Q: What does MACE-MPA-0 (machine-learned potential) give for tetragonal NaLaSn2O6 (I-42m)?
A: The formation energy is -2.25 eV/atom.

Q: What does PET-OMAD-S (machine-learned potential) give for monoclinic ordered Hf0.5Zr0.5Si0.5Ge0.5 (Pm)?
A: The bulk modulus is 131 GPa.

Q: What does rev-vdW-DF2 give for a sheet of SnZrS2Te2 (+1.5% biaxial strain in its plane)?
A: The density of states within about 0.2 eV of the Fermi level is 0.302 states/eV per atom, the energy relative to the unstrained cell is 4.104 meV/atom and the mean in-plane stress, positive in tension is 0.938 N/m.

Task: estimate the GGA-PBE result for rhombohedral ordered AlP0.75As0.25 (R3m) (+6.75% shear deformation between [1-100] and [0001]) (remark: without LO-TO splitting).
Answer: highest zone-center phonon 445 cm-1

Q: What does GGA-PBEsol give for orthorhombic Pb2In2O5 (Ima2)?
A: The formation energy is -1.32 eV/atom.

Task: estimate the PBE+U result for tetragonal Ba4Ti2MnO10 (I4/mmm).
Answer: largest spin moment on one atom 3.500 μB

Q: What does vdW-DF-C09 give for PdNiAg2Sn4 (P-3m1)?
A: The density of states within about 0.2 eV of the Fermi level is 0.410 states/eV per atom.

Task: estimate the GGA-PBE result for a freestanding sheet of ordered HfS0.5Se1.5.
Answer: electron affinity 5.04 eV

Q: What does GGA-PBE give for GeSi3C3Sn (Cm) (-0.5% biaxial strain in the (100) plane)?
A: The volume is 14.0 Å³/atom.

Q: What does GGA-PBE give for orthorhombic Mo2Fe (Fmmm) (uniaxial strain ∥ [001]: +1%)?
A: The density of states within about 0.2 eV of the Fermi level is 0.697 states/eV per atom, the mean Fermi velocity is 5.232 10⁵ m/s, the spin polarisation near the Fermi level is 6.54 %, the largest spin moment on one atom is 2.238 μB, the energy relative to the unstrained cell is 0.932 meV/atom and the uniaxial stress, positive in tension is 2.364 GPa.

Task: estimate the DFT-LDA result for WS2 (P63/mmc) (+2.4% biaxial strain in the (0001) plane).
Answer: volume 17.7 Å³/atom
When unstrained WS2 (P63/mmc) is measured, the volume is 17.68 Å³/atom (diffraction).

Q: What does GGA-PBE give for tetragonal RuAl2 (I4/mmm) (-0.5% equibiaxial strain in (001))?
A: The volume is 13.9 Å³/atom.

Q: What does r²SCAN give for monoclinic ordered Sc0.25Al0.75BN2 (Pm)?
A: The volume is 8.7 Å³/atom.

Q: What does r²SCAN give for Ga7AsSb6 (R3m) (remark: doubtful)?
A: The density of states within about 0.4 eV of the Fermi level is 0.024 states/eV per atom.

Task: estimate the GGA-PBEsol result for orthorhombic indium monoselenide (Pnnm).
Answer: volume 25.5 Å³/atom

Task: estimate the GGA-PBE result for monoclinic CaAl2C2 (P2/m).
Answer: formation energy 0.14 eV/atom